[GGA-PBE] Co2NiPtGe2Si2 (P4mm, #99): largest spin moment on one atom = 0.000 μB
[GGA-PBEsol] MgNiO2 (R-3m, #166): largest spin moment on one atom = 1.565 μB
[PBE+U] VGa3O6 (R3, #146): largest spin moment on one atom = 1.890 μB
[LDA] GdOBr (P4/nmm, #129), -1% (001) biaxial strain: largest spin moment on one atom = 6.874 μB
[LDA+U] CrTaO4 (I41md, #109): largest spin moment on one atom = 2.809 μB
[LDA] KMo2O4 (Fd-3m, #227) (remark: not the ground state): largest spin moment on one atom = 0.453 μB
[GGA-PBEsol] cubic Co3O4, +1.6% (111) biaxial strain: largest spin moment on one atom = 2.198 μB, mean in-plane stress, positive in tension = 5.523 GPa; vs measured: unstrained Co3O4 (spinel, Fd-3m): ordered moment = 3.4 μB (for Co, neutron diffraction)
[HSE06] BiMnTe3 (C2/m, #12): largest spin moment on one atom = 3.871 μB
[GGA-PBEsol] rhombohedral BiFeO3 (R3c, #161), biaxially strained by +3% in the (0001) plane, cell otherwise fixed: largest spin moment on one atom = 3.668 μB; vs measured: unstrained BiFeO3 (rhombohedrally distorted perovskite, R3c): ordered moment = 4.11 μB (single crystal, for Fe)
[r²SCAN] Ca2RuMnO6 (P21/c, #14): largest spin moment on one atom = 3.540 μB
[LDA (VWN)] NdOI (P4/nmm, #129): largest spin moment on one atom = 3.019 μB
[r²SCAN] LiScVO4 (Imma): largest spin moment on one atom = 0.940 μB